Simulation summary

When half-Heusler TiCoAs (space group F-43m) is calculated with PBEsol, the volume is 14.2 Å³ per atom.
When CaIrO3-type MgGeO$_{3}$ is calculated with PBEsol, the volume is 9.2 Å³ per atom. Experimentally, MgGeO3 (C2/c) has a volume of 10.88 Å³/atom (293 K, diffraction).
We ran vdW-DF3-opt1 on AgCs$_{2}$F$_{3}$ (space group Immm, no. 71) and found that its volume is 21.4 Å³ per atom.
When scheelite-type CaMoO4 (space group I41/a) is calculated with vdW-DF3-opt2, the volume is 12.9 Å³ per atom. When CaMoO4 (I41/a) is measured, the volume is 12.99 Å³/atom (298 K, diffraction).
When InTi$_{4}$N$_{2}$S (space group P$\bar{6}$m2, no. 187) is calculated with MS0, the volume is 13.3 Å³ per atom.
We ran optB86b-vdW on HgI (space group Cmme, no. 67) and found that its volume is 36.9 Å³ per atom. Measurements on HgI (I4/mmm) find a volume of 34.92 Å³/atom (150 K, diffraction).
We ran LDA on ordered HfSi$_{0.5}$Ge$_{0.5}$O$_{4}$ (space group I$\bar{4}$m2, no. 119) and found that its volume is 10.9 Å³ per atom.
When Sn$_{3}$Rh$_{4}$Nb$_{4}$Sb (space group P$\bar{4}$3m, no. 215) (+0.5% biaxial strain in the (111) plane) is calculated with r²SCAN, the volume is 19.7 Å³ per atom.
We ran PET-OMat-S (machine-learned potential) on InHf$_{4}$GeN$_{2}$ (space group P$\bar{6}$m2, no. 187) and found that its volume is 16.2 Å³ per atom.
We ran HSE06 on HAlO$_{2}$ (space group R3m, no. 160) and found that its volume is 7.9 Å³ per atom. As measured, HAlO2 (Pnma) has a volume of 7.37 Å³/atom (diffraction).
We ran r2SCAN+D3(BJ)-ATM on AlAgLaSi$_{2}$ (space group I4mm, no. 107) and found that its volume is 19.8 Å³ per atom.
We ran LDA on ordered Mg$_{0.75}$Hg$_{0.25}$Te (space group P$\bar{4}$3m, no. 215) and found that its volume is 32.4 Å³ per atom.
When AlInBeSe$_{4}$ (space group I$\bar{4}$, no. 82) is calculated with r²SCAN, the volume is 24.3 Å³ per atom.
When Rb4TeSeS4 (space group Cm) is calculated with SevenNet-l3i5 (machine-learned potential), the volume is 34.1 Å³ per atom.
When Cd4SSeTe2 (space group R3m) (-1% biaxial strain in the (0001) plane) is calculated with r²SCAN, the volume is 30.6 Å³ per atom.
We ran HSE06 on Ni$_{2}$RhSc (space group P4/mmm, no. 123) (remark: doubtful: it relaxed to a cell whose proportions differ from the given one's by over 8%) and found that its volume is 13.9 Å³ per atom.
We ran GFN1-xTB (tight binding) on Al$_{5}$P$_{2}$As$_{2}$Bi (space group R3m, no. 160) and found that its volume is 24.1 Å³ per atom.
When AlB$_{2}$N$_{3}$ (space group Imm2, no. 44) is calculated with TM, the volume is 7.2 Å³ per atom.
We ran rVV10 on Ti$_{2}$ZrSe$_{6}$ (space group P$\bar{3}$m1, no. 164) (-3.6% uniaxial strain along [1-100]) and found that its volume is 23.1 Å³ per atom.
We ran r²SCAN on ordered TaSi$_{1.5}$Ge$_{2.5}$ (space group R3m, no. 160) and found that its volume is 22.6 Å³ per atom.
We ran HSE06 on HfThBr₈ (space group I4̄m2, no. 119) and found that its volume is 30.4 Å³ per atom.
We ran PBEsol+D3(BJ) on ordered Zn$_{0.5}$Hg$_{0.5}$S (space group Pmn2$_{1}$, no. 31) and found that its volume is 21.1 Å³ per atom.
We ran GFN1-xTB (tight binding) on Al$_{3}$PAs$_{2}$ (space group I$\bar{4}$m2, no. 119) (at 3 GPa) and found that its volume is 20.7 Å³ per atom.
We ran r²SCAN on MgBaSe$_{2}$ (space group Cm, no. 8) and found that its volume is 27.6 Å³ per atom.
We ran MACE-MPA-0 (machine-learned potential) on MnTe (space group Cmc2$_{1}$, no. 36) (remark: doubtful) and found that its volume is 33.3 Å³ per atom. Measurements on MnTe (P63/mmc) find a volume of 25.08 Å³/atom (diffraction).
When Pd$_{3}$WMo$_{2}$Hf$_{6}$ (space group Cmmm, no. 65) is calculated with vdW-DF3-opt2, the volume is 18.0 Å³ per atom.
We ran SOGGA11 on NbNi2Si2 (space group P4/mbm) and found that its volume is 13.1 Å³ per atom.
When CaO (+1% biaxial strain in the (110) plane) is calculated with rigid-ion Morse (force field), the volume is 13.8 Å³ per atom. Experimentally, unstrained CaO (Fm-3m) has a volume of 13.95 Å³/atom (298 K, diffraction).
We ran PET-OMAD-S (machine-learned potential) on PdIn3Zn4 (space group P4/mmm) (remark: doubtful: it relaxed to a cell whose proportions differ from the given one's by over 8%) and found that its volume is 18.2 Å³ per atom.
We ran PBEsol+D3(BJ) on GeP (space group P-6m2) and found that its volume is 16.4 Å³ per atom. In the lab, GeP (C2/m) shows a volume of 20.75 Å³/atom (90 K, diffraction).
We ran optPBE-vdW on HfMnAu4 (space group C2/m) and found that its volume is 18.1 Å³ per atom.
We ran PET-OMAD-S (machine-learned potential) on VN (space group I4$_{1}$md, no. 109) and found that its volume is 8.3 Å³ per atom. Measurements on VN (Fm-3m) find a volume of 8.82 Å³/atom (293 K, diffraction).